Task: estimate the PBEsol result for FeSn₅ [I4/mcm, #140].
Answer: calculated energy band gap 0.00 eV

Task: estimate the SCAN result for Mo₃Sb [Pm-3n, #223].
Answer: calculated energy band gap 0.00 eV

Q: What does r²SCAN+SOC give for PtHg4Cu3 [Pmmm]?
A: The calculated energy band gap is 0.00 eV.

Experiment gives C2HgN2O2 (Cmce) at ambient pressure an optical gap of 4.4 eV (optical measurement).
Task: estimate the HSE06+D3 result for C2HgN2O2 [Cmce] (at 4.5 GPa).
Answer: calculated energy band gap 4.88 eV

Task: estimate the PBEsol+DMFT result for manganese distannide (MnSn₂) [I4/mcm, #140] (uniaxially strained by +0.8% along [001]).
Answer: calculated energy band gap 0.00 eV

Task: estimate the PBEsol result for SnPb4CGe4 [I-4m2].
Answer: calculated energy band gap 0.00 eV

Q: What does PBEsol give for Ti4CN [Cmmm] (on the lattice of Hf4CN)?
A: The calculated energy band gap is 0.00 eV.

Experiment gives SnO2 (P42/mnm) a band gap of 3.5 eV (approximate).
Q: What does HSE06+D3(BJ) give for fluorite-type tin dioxide [Fm-3m, #225]?
A: The calculated energy band gap is 1.71 eV.

Task: estimate the HSE06 result for HfSc₂Zn₃ [P4/mmm, #123].
Answer: calculated energy band gap 0.00 eV

Q: What does evGW0@r²SCAN give for C₄H₆O₂ [P2₁/c, #14] (at 1.5 gigapascals)?
A: The calculated energy band gap is 9.02 eV.

Task: estimate the PBEsol+DMFT result for CuGa4MnSe8 [R3m] (+4.5% biaxial strain in the (0001) plane).
Answer: calculated energy band gap 0.00 eV

Task: estimate the HSE06 result for Ti₂WB₂ [P4/mbm, #127].
Answer: calculated energy band gap 0.00 eV